rock-salt sodium fluoride (space group Fm-3m), +0.75% biaxial strain in the (111) plane by PET-OMat-S (machine-learned potential) → average volume per atom 13.1 A^3/atom; vs measured: unstrained NaF (Fm-3m): volume 12.44 Å³/atom (303 K, diffraction)
tetragonal ordered Si2.5Ge1.5C (space group I-4m2), +1% biaxial strain in the (001) plane by PET-OMAD-S (machine-learned potential) → average volume per atom 16.3 A^3/atom
rhombohedral Sc2InAlO6 (scandium indium aluminum oxide) (space group R3), +2% biaxial strain in the (0001) plane, other dimensions held by DFT (r2SCAN) → avg. NN distance rNN 2.013 Å, minimum first-shell coordination distance d_min of Sc 2.078 Å, d_max from Sc to its first coordination shell 2.232 Å
hexagonal intermetallic Ni3AgBi (space group P-6m2) by MACE-MPA-0 (machine-learned potential) → lowest optical phonon frequency at Γ (imaginary shown as negative) 27.38 cm⁻¹
AlB2N3 (space group Cm), +1.2% biaxial strain in the (001) plane by DFT (LDA) → harmonic average of the effective mass of holes over crystal directions 1.035 m_e, E_strained − E_unstrained 5.067 meV per atom, mean biaxial stress (tension positive) 7.879 GPa
monoclinic ZrO2 (zirconium dioxide) (space group C2/m), on the lattice of TiO2 by DFT (r2SCAN) → avg. NN distance rNN 1.907 Å, first-shell ⟨d⟩ at the Zr site 1.983 Å
GaInPSb (space group R3m), -1.6% uniaxial strain along [0001] by revPBE+D3 → E_strained − E_unstrained 2.361 meV per atom, uniaxial tensile stress (negative in compression) -1.694 GPa
Pt (platinum) by DFT (PBEsol) → elastic stiffness constant C44 78.34 GPa, Poisson's ratio from the Hill-averaged bulk and shear moduli 0.395, longitudinal acoustic velocity (polycrystalline average) 4.194 km s⁻¹, speed of sound (shear waves, polycrystal) 1.748 km s⁻¹, Debye temperature from elastic constants 238.9 K; vs measured: C44 76.5 GPa (single crystal, 300 K), Poisson's ratio 0.38 (fcc, commercial purity), longitudinal speed of sound 3.96 km/s (298 K), transverse speed of sound 1730 m/s (293 K), Debye temperature 230 K (fcc)
orthorhombic Pb3Si5 (lead silicide) (space group Amm2) by DFT (LDA) → incompressibility 61 GPa
TiN (space group P63/mmc), on the lattice of ZrN by DFT (LDA) → near-Fermi-level density of states (DOS, window half-width ≈ 0.2 eV) 0.478 states/eV per atom
trigonal Zr2TiN3 (zirconium titanium nitride) (space group P-3m1) by DFT (PBEsol) → cell parameter a 3.149 Å, lattice parameter c 7.680 Å, density ρ 6.859 g cm⁻³, avg. NN distance rNN 2.207 Å, minimum first-shell coordination distance d_min of Ti 2.161 Å, d_max from Ti to its first coordination shell 2.161 Å
H4MnO2Cl2 (space group C2/m) by PET-OMat-S (machine-learned potential) (remark: doubtful: it relaxed to a cell whose proportions differ from the given one's by over 8%) → average volume per atom 14.8 A^3/atom; vs measured: volume 13.22 Å³/atom (diffraction)
orthorhombic WTiV2Si4 (tungsten titanium vanadium silicide) (space group Pmm2), -2.25% biaxial strain in the (100) plane, other dimensions held by MACE-MPA-0 (machine-learned potential) → E_strained − E_unstrained 18.03 meV per atom, mean biaxial stress (tension positive) -9.051 GPa
tetragonal Eu6Hf3Zr2S16 (europium hafnium zirconium sulfide) (space group I4/mmm) by PBE+U → average volume per atom 25.0 A^3/atom
zinc-blende lead telluride (space group F-43m) by DFT (PBEsol) → average volume per atom 46.8 A^3/atom; vs measured: PbTe (Fm-3m): volume 33.90 Å³/atom (diffraction)
diamond cubic Si (space group Fd-3m), at 3 GPa by DFT (PBE) → modulus of rigidity (Hill average) 63.78 GPa, aggregate Young's modulus Y (VRH) 158.2 GPa, elastic stiffness constant C11 165.9 GPa, elastic stiffness constant C12 69.39 GPa, elastic stiffness constant C44 76.84 GPa; vs measured: Si (Fd-3m): shear modulus 66.6 GPa (isotropic aggregate from single-crystal elastic constants); Si (Fd-3m) at ambient pressure: Young's modulus 169 GPa (along cantilever length), C44 79.6 GPa (single crystal, 298 K, adiabatic); Si (cubic, Fd-3m) at ambient pressure: C12 64 GPa (single crystal, 298 K); Si (diamond cubic, Fd-3m) at ambient pressure: C11 165.7 GPa (single crystal, 300 K, picosecond acoustics phonon imaging)
tetragonal SnCdSe2 (tin cadmium selenide) (space group P4/mmm), +2.4% uniaxial strain along [001], other dimensions held by MS2 (remark: doubtful: the differences between the cells may be largely numerical noise or rounding) → near-Fermi-level density of states (DOS, window half-width ≈ 0.2 eV) 0.195 states/eV per atom
HfWO5 (space group I4mm), at 3 GPa by LAK (remark: doubtful) → harmonic average of the effective mass of holes over crystal directions 1.585 m_e
Zn3S2Se (space group C222), -1.2% uniaxial strain along [010] by HSE06@PBE → computed direct gap Eg,dir 2.008 eV
orthorhombic ordered Ga0.25Al0.75 (space group Cmmm) by DFT (r2SCAN) → near-Fermi-level density of states (DOS, window half-width ≈ 0.2 eV) 0.357 states/eV per atom
cubic ordered GaSb0.75P0.25 (space group P-43m) by DFT (r2SCAN) → computed direct gap Eg,dir 0.465 eV
cubic Cu4NF (space group P-43m) by PBE0 → computed direct gap Eg,dir 1.913 eV
rhombohedral ordered InP0.4As0.6 (space group R3m), +0.75% biaxial strain in the (11-20) plane by DFT (PBEsol) → average volume per atom 27.3 A^3/atom
monoclinic ordered Sn0.2Si0.3Ge0.5 (space group Cm), +2.4% biaxial strain in the (100) plane by PET-OMAD-S (machine-learned potential) → average volume per atom 24.6 A^3/atom